Calculated properties

Compound, Space group, experimental value, Functional, Remark, Result
hexagonal K3Ir9In3Sn8, P-6m2, -, r2SCAN+rVV10, the magnetic order is undecided, site magnetic moment (max.) 0.09 Bohr magnetons; magnetisation μ_0M 0.01 T; spin polarization ratio at the Fermi energy (absolute value) 3 %
orthorhombic TaPd2, Cmcm, -, r²SCAN, the magnetic order is undecided, site magnetic moment (max.) 0.21 Bohr magnetons; magnetisation μ_0M 0.10 T; spin polarization ratio at the Fermi energy (absolute value) 30 %; energy of the lowest non-ferromagnetic order relative to the ferromagnetic state 0.0 meV per magnetic atom
cubic Nb2Ni3Si, P4332, -, r²SCAN, -, site magnetic moment (max.) 0.53 Bohr magnetons; magnetisation μ_0M 0.42 T; spin polarization ratio at the Fermi energy (absolute value) 11 %; energy of the lowest non-ferromagnetic order relative to the ferromagnetic state 31 meV per magnetic atom
orthorhombic SrMg11Ni24O36, Cmmm, -, r2SCAN+U, -, site magnetic moment (max.) 1.67 Bohr magnetons; magnetisation μ_0M 0.00 T; energy of the lowest non-ferromagnetic order relative to the ferromagnetic state -74.5 meV per magnetic atom
orthorhombic CoHPO3·H2O, Pnma, -, r2SCAN+U+rVV10, -, site magnetic moment (max.) 2.62 Bohr magnetons; magnetisation μ_0M 0.00 T; energy of the lowest non-ferromagnetic order relative to the ferromagnetic state -4 meV per magnetic atom
cubic Fe2OsRh, Fm-3m, -, r²SCAN, -, site magnetic moment (max.) 3.23 Bohr magnetons; magnetisation μ_0M 0.00 T; spin polarization ratio at the Fermi energy (absolute value) 0.00 %; energy of the lowest non-ferromagnetic order relative to the ferromagnetic state -188 meV per magnetic atom
monoclinic Hg2Co12Si16O41Cl8, Cm, -, r2SCAN+U+rVV10, the magnetic order is undecided, site magnetic moment (max.) 2.60 Bohr magnetons; magnetisation μ_0M 0.39 T; energy of the lowest non-ferromagnetic order relative to the ferromagnetic state 0.0 meV per magnetic atom
hexagonal MnInO3, P63cm, "ordered moment 3.25 μB (hexagonal manganite, for Mn, 1.5 K, neutron powder diffraction)", r²SCAN, -, site magnetic moment (max.) 3.17 Bohr magnetons; magnetisation μ_0M 0.27 T; energy of the lowest non-ferromagnetic order relative to the ferromagnetic state -72 meV per magnetic atom